| Formula | Space group | Method | Volume [Å³ per atom] | expt. |
|---|---|---|---|---|
| NaTmS2 | R-3m | DFT (r2SCAN) | 21.8 | volume 21.88 Å³/atom (293 K, diffraction) |
| BaCaSbAs | P212121, orthorhombic | DFT (r2SCAN) | 34.7 | - |